First-principles data

1. W-Mo compound WMo2 (I4/mmm, no. 139): r²SCAN density of states N(E) averaged over approximately EF ± 0.2 eV 0.514 states/eV per atom, mean Fermi speed 7.518 10⁵ m/s, free-carrier plasma energy averaged over all directions 7.987 eV, in-plane Drude plasma frequency 7.948 eV, c-axis Drude plasma frequency 8.065 eV, ρ0λ averaged over transport directions 7.117 10⁻¹⁶ Ω m²
2. BiScInN3 (bismuth scandium indium nitride) (I4mm, no. 107), fixed YScInN3 cell: GGA-PBE density of states N(E) averaged over approximately EF ± 0.2 eV 0.095 states/eV per atom
3. AlB2-type ScB2, at p = 15 GPa: GGA-PBEsol density of states N(E) averaged over approximately EF ± 0.2 eV 0.293 states/eV per atom, mean Fermi speed 6.255 10⁵ m/s, isotropic shear modulus μ (Hill approximation) 235.0 GPa, Hill-averaged Young's modulus 539.8 GPa, C11 605.9 GPa, C12 79.89 GPa; vs observed: ScB2 (P6/mmm) at ambient pressure: Young's modulus 480 GPa (experiment quoted from Levchenko et al.)
4. B1 HfC, +2% (001) biaxial strain, out-of-plane dimension fixed: r²SCAN density of states N(E) averaged over approximately EF ± 0.2 eV 0.121 states/eV per atom, strain energy 18.25 meV/atom, average in-plane normal stress (+ tensile, − compressive) 11.12 GPa
5. LuBr2 (lutetium bromide) (Fm-3m, no. 225): r²SCAN+SOC density of states N(E) averaged over approximately EF ± 0.2 eV 0.960 states/eV per atom, mean Fermi speed 3.044 10⁵ m/s, free-carrier plasma energy averaged over all directions 3.628 eV, ρ0λ averaged over transport directions 14.78 10⁻¹⁶ Ω m²
6. Ta-Mo compound TaMo2 (I4/mmm, no. 139): GGA-PBE density of states N(E) averaged over approximately EF ± 0.2 eV 0.438 states/eV per atom, mean Fermi speed 7.688 10⁵ m/s, isotropic shear modulus μ (Hill approximation) 109.9 GPa, Hill-averaged Young's modulus 286.1 GPa, C11 421.7 GPa, C12 148.6 GPa
7. MgPdSb (magnesium palladium antimonide) (F-43m, no. 216), fixed MgNiSb cell: DFT-LDA density of states N(E) averaged over approximately EF ± 0.2 eV 0.346 states/eV per atom, mean Fermi speed 9.211 10⁵ m/s
8. rock-salt NbC (Fm-3m): GGA-PBEsol density of states N(E) averaged over approximately EF ± 0.2 eV 0.360 states/eV per atom, mean Fermi speed 8.180 10⁵ m/s, isotropic shear modulus μ (Hill approximation) 215.0 GPa, Hill-averaged Young's modulus 527.5 GPa, C11 717.5 GPa, C12 124.1 GPa; vs observed: shear modulus 200 GPa (cubic, 293 K), Young's modulus 580 GPa, C11 620 GPa (rock salt, single crystal), C12 200 GPa (rock salt, single crystal)
9. hcp Hf (P63/mmc, no. 194), [0001]–[11-20] shear strain: +4.5%: GGA-PBE density of states N(E) averaged over approximately EF ± 0.2 eV 0.823 states/eV per atom, mean Fermi speed 3.799 10⁵ m/s, strain energy 8.216 meV/atom, τ_shear 2.458 GPa
10. Mg-Ag-Cd compound MgAg2Cd (Fm-3m, no. 225): vdW-DF-C09 density of states N(E) averaged over approximately EF ± 0.2 eV 0.260 states/eV per atom, mean Fermi speed 13.89 10⁵ m/s
11. NbZr3N4 (niobium zirconium nitride) (P4/mmm, no. 123): r²SCAN density of states N(E) averaged over approximately EF ± 0.2 eV 0.364 states/eV per atom
12. Ba-Zn compound BaZn (Pm-3m, no. 221): DFT-LDA density of states N(E) averaged over approximately EF ± 0.2 eV 0.732 states/eV per atom, mean Fermi speed 6.529 10⁵ m/s
13. D022 VAl3 (I4/mmm), +1.5% uniaxial strain along [110]: r²SCAN+D3(BJ)-ATM (remark: doubtful) density of states N(E) averaged over approximately EF ± 0.2 eV 0.159 states/eV per atom
14. Ru-Ag-Cu compound RuAgCu2 (P3m1, no. 156): r²SCAN density of states N(E) averaged over approximately EF ± 0.2 eV 0.752 states/eV per atom, mean Fermi speed 4.482 10⁵ m/s, isotropic shear modulus μ (Hill approximation) 53.24 GPa, Hill-averaged Young's modulus 144.9 GPa, C11 277.0 GPa, C12 175.9 GPa
15. B2 RuTi: GGA-PBEsol density of states N(E) averaged over approximately EF ± 0.2 eV 0.262 states/eV per atom, mean Fermi speed 6.898 10⁵ m/s, isotropic shear modulus μ (Hill approximation) 116.9 GPa, Hill-averaged Young's modulus 300.9 GPa, C11 452.4 GPa, C12 126.3 GPa
16. A7 Sb, -1% [1-100] uniaxial strain: r²SCAN (remark: doubtful) density of states N(E) averaged over approximately EF ± 0.2 eV 0.086 states/eV per atom